DFT results

| Formula | Symmetry | Method | Remark | Volume [Å³/atom] | observed |
|---|---|---|---|---|---|
| BaSrPt | F-43m | PBEsol | - | 34.3 | - |
| CaCs2I4 | I4/mmm, no. 139 | r2SCAN+D3(BJ) | - | 50.4 | - |
| F6LiNaTe | P312, no. 149 | PBEsol | doubtful | 13.5 | - |
| Ag2Au3CuIn2 | Cm, no. 8 | r2SCAN | - | 18.2 | - |
| Ba2Bi4CaLi4Sr | C2/m, no. 12 | LC-ωPBE | - | 29.5 | - |
| Mo2Se4Te4TiW | Cm, no. 8 | rev-vdW-DF2 | - | 23.2 | - |
| AuCs3Ge4 | Pmmn, no. 59 | SevenNet-0 (machine-learned potential) | - | 37.4 | volume = 35.69 Å³/atom (diffraction) |
| In4AlP2Sb3 | C2 | PBEsol | - | 29.3 | - |